crystal & space group & theory & remark & calculated band gap [eV] & experiment \\
\hline
lithium orthotantalate & P2/c & HSE06 & - & 6.23 & Li3TaO4 (alloy, Fm-3m): band gap 4.65 eV \\
PrGdAg2O4 & P-3m1 & HSE06 & 4f levels left out & 3.89 & - \\
Y₂Ni₄GeP₃ & P4̄m2 & r2SCAN & - & 0.00 & - \\
V₃OF₁₁ & P1 & HSE06 & - & 2.95 & - \\
Ca₂CoVO₆ (calcium cobalt vanadium oxide) & P2₁/m & HSE06 & - & 2.50 & - \\
Fr5AgSb2 & R-3m & HSE06 & - & 0.83 & - \\
Sr5CaAs4 & Immm & HSE06 & - & 0.14 & - \\
Li₅TaO₅ (lithium tantalum oxide) & C2/c & HSE06 & - & 5.50 & - \\
Rb3Mn2PaO8 & C2 & HSE06 & - & 2.26 & - \\
intermetallic La₃Pt₃Ga & C2/m & r2SCAN & - & 0.00 & - \\
RaMnP₂O₇ & P1̄ & r²SCAN+U & - & 4.35 & - \\
HfZr₃O₈ (hafnium zirconium oxide) & P1 & GW (G0W0 from r²SCAN) & - & 5.89 & - \\